Simulation summary

r2SCAN+U gives Ni1 O4 Pd3 (space group Cmmm) a volume of 12.1 Å³ per atom. optB86b-vdW predicts that InSbS3 (space group P21/m) has a computed band gap of 1.29 eV. r2SCAN+rVV10 predicts that Br1 Dy1 I3 In1 (space group Pc) has a bulk modulus of 15 GPa. r2SCAN+rVV10 gives Ta1 Zn2 (space group Fd-3m) a bulk modulus of 175 GPa. r2SCAN meta-GGA gives La1 O12 Ta3 Y2 (space group C2/c) a shear modulus of 67 GPa and a Young's modulus of 176 GPa. r2SCAN+rVV10 gives Hf1 Ra1 Se3 (space group C2/m) (ISPIN = 1) a volume of 29.1 Å³ per atom. r2SCAN meta-GGA predicts that TlInS2-III (space group P63/mmc) has a density of 6.59 g/cm³, an energy above competing phases of -21 meV/atom and a cohesive energy of 3.30 eV/atom. r2SCAN meta-GGA gives LuAP (LuAlO3) (space group Pnma) a density of 8.37 g/cm³, an energy above competing phases of 8 meV/atom and a cohesive energy of 6.90 eV/atom. As measured, it has a density of 8.4 g/cm³ (298 K, Ce-activated). r2SCAN meta-GGA gives Pb3 Y1 (space group Pm-3m) a volume of 28.7 Å³ per atom. Experiment gives it a volume of 28.05 Å³/atom (diffraction). r2SCAN meta-GGA predicts that the (113) surface of La9Bi7O16Se8 (space group Amm2) has a surface energy of 0.69 J/m². time-dependent r2SCAN predicts that hexagonal diamond silicon has a main peak of electron energy loss by TDDFT of 17.0 eV. r2SCAN meta-GGA gives the Cd1 In1 (301) surface (space group I4_1/a) a surface energy of 0.42 J/m². Boltzmann equation in r2SCAN+D4 predicts that W2Si3As3SeS3 (space group P-6) (temperature: 300) has a mean lattice thermal conductivity at 300 K by the Boltzmann equation in r2SCAN of 57.31 W/(m K), a mean width of the phonons, as a share of their frequency, in r2SCAN with dispersion forces at 300 K of 0.2 % and a share of the lattice thermal conductivity that is tunnelling between modes at 300 K by the Boltzmann equation in r2SCAN of 0.40 %. r2SCAN meta-GGA gives Hf2IrPtSnBi (space group Pmm2) a shear modulus of 67 GPa and a Young's modulus of 175 GPa. Boltzmann equation in the hybrid HSE06 gives KFeOS (space group Cmcm) (temperature: 300) a mean width of the phonons, as a share of their frequency, at 300 K by the Boltzmann equation in HSE06 of 4.10 % and a share of the lattice thermal conductivity that is tunnelling between modes at 300 K by the Boltzmann equation in HSE06 of 9.00 %. r2SCAN meta-GGA gives Cs1 Fe8 K2 Te8 (space group Cm) a bulk modulus of 25 GPa. HSEsol predicts that Al4 Sn1 Te4 (space group Pa-3) has a formation energy of -0.40 eV per atom. r2SCAN+rVV10 gives the (001) surface of Sr3Sn2O5S2 (space group I4/mmm) a surface energy of 0.36 J/m². HSE06 hybrid DFT predicts that hydroxymagnesium bromide (Mg(OH)Br) (space group P-3m1) has a computed least direct gap of 2.91 eV. r2SCAN meta-GGA gives Ge1 Ru3 Y2 (space group R-3m) a formation energy of -0.48 eV per atom. r2SCAN meta-GGA predicts that B1 H3 Pd6 (space group P31m) has a computed band gap of 0.00 eV. r2SCAN meta-GGA predicts that the Fe8 Ni1 Rh3 (111) surface (space group P4/mmm) has a surface energy of 2.42 J/m². optB88-vdW predicts that Bi1 Li1 Sr1 (space group Pnma) has a density of 5.85 g/cm³ and an energy above competing phases of -79 meV/atom. r2SCAN meta-GGA predicts that Bi2 O9 Se2 (space group P-1) has a density of 6.20 g/cm³, an energy above competing phases of 38 meV/atom and a cohesive energy of 3.65 eV/atom. r2SCAN+rVV10 predicts that K1 Te2 (space group Pmma) has a formation energy of -0.69 eV per atom. r2SCAN meta-GGA predicts that the Au1 Ga1 Te2 (101) surface (space group I-42d) has a surface energy of 0.22 J/m². r2SCAN meta-GGA predicts that AgSbTe2 (space group Fd-3m) has a computed band gap of 0.00 eV. Measurements on AgSbTe2 (Fm-3m) find a band gap of 0.01 eV (very narrow gap, indirect). r2SCAN meta-GGA gives Nd3 O14 Pb1 Sn3 Ta1 (space group P3_121) a shear modulus of 88 GPa and a Young's modulus of 224 GPa. r2SCAN meta-GGA predicts that MgAl2SiP4 (space group I-4) has a density of 2.32 g/cm³, an energy above competing phases of 37 meV/atom and a cohesive energy of 4.00 eV/atom. strained cells' stresses (r2SCAN+rVV10) predicts that K1 Sb1 Sn1 (space group P6_3mc) (temperature: 300, bands: hse06, carriers: electrons, doping: 19) has a longitudinal modulus, as AMSET was given it of 47 GPa. HSE06 hybrid DFT predicts that F6 Pb1 Ra1 (space group R-3) (temperature: 300) has a lattice thermal conductivity in its best direction at 300 K by the Boltzmann equation in HSE06 of 1.09 W/(m K), a mean lattice thermal conductivity with one isotope of each element at 300 K by the Boltzmann equation in HSE06 of 0.98 W/(m K), a share of the heat-carrying phonons' scattering that is by four-phonon collisions at 300 K by the Boltzmann equation in HSE06 of 23.1 %, a free path beyond which half of the heat is carried at 300 K by the Boltzmann equation in HSE06 of 2.7 nm, a lattice thermal conductivity along a at 300 K by the Boltzmann equation in HSE06 of 0.93 W/(m K) and a lattice thermal conductivity along b at 300 K by the Boltzmann equation in HSE06 of 0.93 W/(m K). r2SCAN meta-GGA gives Cu1 H9 Li3 Pd2 (space group R-3m) a volume of 9.0 Å³ per atom.